First-principles data

ordered Si0.5Ge0.25Sn0.25 (P3m1) | PBEsol | E_f 0.12 eV/atom
Sr2SnTiO6 (P4mm) | PBEsol | calculated minimum direct band gap 3.151 eV
YLuSi2O7 (C2), +0.8% strain applied along the [001] axis | r2SCAN | conduction-band effective mass 0.51 m_0
LiF (Fm-3m) | PET-OMAD-S (machine-learned potential) | atomic volume 8.0 Å³ per atom [measured: volume = 8.17 Å³/atom (diffraction)]